Calculated properties

[DFT (r2SCAN)] monoclinic MnBO3 [C2/c, #15]: largest local spin magnetic moment μ_spin = 3.840 Bohr magnetons
[DFT (PBE)] cubic spinel In2CdO4, (110) in-plane biaxial strain of +1.5%: calculated band gap = 0.81 eV
[WC] monoclinic Sb2O4Se [C2/m, #12], P = 6 GPa: atomic volume = 21.0 Å3/atom
[DFT (PBEsol)] zinc blende SnC: modulus of rigidity (Hill average) = 88.43 GPa, E_VRH = 218.1 GPa, C11 = 211.6 GPa, C12 = 98.42 GPa, C44 = 119.3 GPa
[DFT (r2SCAN)] tetragonal NbPb2YO6 [P4/mmm, #123], with the lattice vectors of ScPb2NbO6: calculated minimum direct band gap = 1.111 eV
[DFT (PBE)] BaSrSi4 [P2/m]: near-Fermi-level density of states (DOS, window half-width ≈ 0.2 eV) = 0.270 states/eV per atom
[DFT (PBE)] monoclinic TiZrHf2Si4 [Pm, #6], +1.5% (100) biaxial strain, out-of-plane dimension fixed: near-Fermi-level density of states (DOS, window half-width ≈ 0.2 eV) = 0.255 states/eV per atom
[DFT (PBEsol)] cubic Al4AsP3 [P-43m, #215], (111) in-plane biaxial strain of -0.75% (remark: without LO-TO splitting): highest-frequency Γ mode without LO–TO splitting = 431 1/cm
[DFT (PBE)] monoclinic Zr2LaNaO6 [Cm, #8]: wavenumber of the lowest-lying optical phonon at the Brillouin zone centre (negative if imaginary) = -60.13 1/cm
[MACE-MPA-0 (machine-learned potential)] chalcopyrite MgSiN2, (001) in-plane biaxial strain of +0.75%: total energy per atom referenced to zero strain = 0.548 meV per atom, average in-plane stress (tensile positive) = 1.071 GPa
[PET-OMAD-S+D3(BJ) (machine-learned potential)] cuprite (Cu2O), (001) in-plane biaxial strain of +3%: total energy per atom referenced to zero strain = -0.528 meV per atom, average in-plane stress (tensile positive) = 0.044 GPa
[DFT (r2SCAN)] WGeSi [Cm]: atomic volume = 14.2 Å3/atom
[PET-OMat-S (machine-learned potential)] AgCuS [Cmcm], -1.5% biaxial strain in the (001) plane (remark: without LO-TO splitting): highest-frequency Γ mode without LO–TO splitting = 301 1/cm
[rev-vdW-DF2] hexagonal ReZrS2Se2 [P-6m2, #187]: calculated band gap = 0.00 eV
[DFT (PBEsol)] half-Heusler BiCoZr: lattice parameter a = 6.140 Å, ρ = 10.30 g cm⁻³, mean nearest-neighbour distance = 2.659 Å, min. Bi–1NN distance = 2.659 Å, maximum first-shell bond length around bismuth = 2.659 Å; vs measured: a = 6.174 Å (polycrystal, X-ray diffraction)
[DFT (r2SCAN)] In4AlBN6 [P3m1]: atomic volume = 13.2 Å3/atom
[MEAM (force field)] Fe4Co3Ni [Cmmm]: atomic volume = 11.6 Å3/atom
[DFT (PBE)] cubic Li3Sb [Pm-3m, #221] (remark: doubtful): near-Fermi-level density of states (DOS, window half-width ≈ 0.2 eV) = 0.438 states/eV per atom, average electron speed at the Fermi level = 5.794 10⁵ m/s
[DFT (PBE)] cubic CuO2 [Fd-3m, #227]: magnetic moment per atom = 0.33 μ_B/atom
[WC] hexagonal Au10HfCa [P6/mmm, #191]: near-Fermi-level density of states (DOS, window half-width ≈ 0.4 eV) = 0.471 states/eV per atom
[PBE0@PBE] γ-InSe, (0001) in-plane biaxial strain of -0.5%: calculated minimum direct band gap = 1.236 eV; vs measured: unstrained InSe (rhombohedral, R3m): smallest direct gap = 1.35 eV
[DFT (PBEsol)] tetragonal Re2MoO9 [P4/mmm, #123], (100) in-plane biaxial strain of -2%: average in-plane stress (tensile positive) = -15.14 GPa
[DFT (PBE)] tetragonal RuTiSr2O6 [P4/mmm, #123]: atomic volume = 12.3 Å3/atom
[PBE+D3(BJ)] monoclinic Al5InP6 [Cm, #8], with the lattice vectors of GaAl5P6: calculated minimum direct band gap = 1.927 eV